DFT-r2SCAN run on CaMg5W2O12 (P-1) finished: atomic volume = 11 Å3/atom
DFT (LDA) run on 1T-TiTe2 (P-3m1), sheet, 4 layers finished: work function φ = 5.1 eV [lab value: TiTe2 (1T-CdI2 type, P-3m1): work function = 5.5 eV ((001) face, very-low-energy electron diffraction)]
MACE-MPA-0 (machine-learned potential) run on gallium aluminum oxide GaAl3O6 (R3), neutral missing oxygen atom (site 1 of 2), relative to the pure elements, supercell of 40 atoms finished: defect formation enthalpy ΔHf = 6.2 eV
DFT-PBEsol run on SrAg4AsSb (R3m), neutral missing strontium atom, 28-atom supercell finished: electronic density of states near the Fermi level (within about 0.4 eV) = 0.222 states/eV per atom
PET-OMat-S (machine-learned potential) run on zinc cadmium selenide ZnCdSe2 (R3m), (11-20) face, 6.2 Å thick film finished: surface energy = 0.3 J/m2
DFT-r2SCAN run on molybdenum tungsten oxide MoWO6 (Amm2) finished: K0 = 130 GPa
DFT-PBEsol run on ruthenium dioxide (100) surface (P42/mnm), 11.2 Å thick film finished: work function φ = 5.7 eV [lab value: RuO2 (P42/mnm): work function = 5 eV (approximate, electrode)]
rVV10 run on GaGe2SbTe5 (P3m1), In substituting for Sb, 1 in 4 finished: electronic density of states near the Fermi level (within about 0.4 eV) = 0.395 states/eV per atom
DFT-r2SCAN run on TiZrCN (P4/mmm) finished: electronic density of states near the Fermi level (within about 0.4 eV) = 0.317 states/eV per atom
DFT-r2SCAN run on potassium tungstate (P-1), tantalum incorporated on the tungsten sublattice, substituted fraction x = 1/4 finished: theoretical maximum bandgap in the neighbourhood of the Fermi energy = 4.398 eV, theoretical electronic gap between occupied and empty levels = 0.433 eV
DFT-PBE run on palladium nickel silicide PdNiSi2 (Pmn21), (100) face, 8.5 Å thick film finished: average nearest-neighbor distance = 2.316 Å, geometric slab thickness excluding atomic radii = 6.721 Å, shortest nearest-neighbor distance = 2.231 Å
DFT-PBEsol run on magnesium cadmium zinc sulfide MgCdZnS3 (P3m1), neutral missing zinc atom, relative to the pure elements, supercell of 24 atoms finished: defect formation enthalpy ΔHf = 4.2 eV